{"compound": "chalcopyrite Ga0.5Al0.5N", "method": "r2SCAN", "lattice constant a [Å]": 4.434, "lattice constant c [Å]": 8.877, "density [g/cm³]": 4.747, "mean distance to the nearest neighbour [Å]": 1.904}
{"compound": "VOBr", "space_group": "Pmmn", "method": "r2SCAN+D3(BJ)", "lattice constant a [Å]": 3.414, "lattice constant b [Å]": 3.750, "lattice constant c [Å]": 8.414, "density [g/cm³]": 4.527, "mean distance to the nearest neighbour [Å]": 2.145, "mean distance from V to its 4 nearest neighbours [Å]": 2.031, "experiment": "a = 3.38, b = 3.775, c = 8.425 Å (diffraction, on the paper's own axes), density = 4.53 g/cm³ (X-ray density)"}
{"compound": "In2O3", "space_group": "P6_3/mmc", "system": "at 2 GPa", "method": "HSE06", "lattice constant a [Å]": 3.495, "lattice constant c [Å]": 12.47, "density [g/cm³]": 6.989, "mean distance to the nearest neighbour [Å]": 2.114, "shortest distance from In to its first shell of neighbours [Å]": 2.018, "longest distance from In to its first shell of neighbours [Å]": 2.239, "experiment": "In2O3 (cubic, Ia-3) at ambient pressure: density = 7.18 g/cm³ (298 K)"}
{"compound": "ordered Mg0.75Zn0.25O", "space_group": "P4/nmm", "method": "r2SCAN", "lattice constant a [Å]": 2.984, "lattice constant c [Å]": 16.86, "density [g/cm³]": 4.476, "mean distance to the nearest neighbour [Å]": 2.098}
{"compound": "Ti4AlSiN2", "space_group": "P-6m2", "method": "r2SCAN", "lattice constant a [Å]": 2.974, "lattice constant c [Å]": 13.21, "density [g/cm³]": 4.505, "mean distance to the nearest neighbour [Å]": 2.242}
{"compound": "AgCu2PS4", "space_group": "Pmn2_1", "system": "(001) in-plane biaxial strain of -0.8%", "method": "r2SCAN", "lattice constant a [Å]": 7.572, "lattice constant b [Å]": 6.218, "lattice constant c [Å]": 6.212, "density [g/cm³]": 4.476, "mean distance to the nearest neighbour [Å]": 2.178, "shortest distance from P to its first shell of neighbours [Å]": 2.074, "experiment": "AgCu2PS4 (Pmn21): a = 7.632, b = 6.292, c = 6.176 Å (single crystal, 293 K, single-crystal X-ray diffraction, on the paper's own axes)"}
{"compound": "Li2GeSe2Te", "space_group": "Imm2", "method": "r2SCAN", "lattice constant a [Å]": 4.126, "lattice constant b [Å]": 12.29, "lattice constant c [Å]": 6.115, "density [g/cm³]": 3.986, "mean distance to the nearest neighbour [Å]": 2.442, "shortest distance from Te to its first shell of neighbours [Å]": 2.665}
{"compound": "SnSiC", "space_group": "P-3m1", "system": "uniaxial strain ∥ [1-100]: -3%", "method": "r2SCAN", "lattice constant a [Å]": 3.578, "lattice constant c [Å]": 9.312, "density [g/cm³]": 5.018, "mean distance to the nearest neighbour [Å]": 2.014, "shortest distance from C to its first shell of neighbours [Å]": 1.556, "longest distance from C to its first shell of neighbours [Å]": 1.556}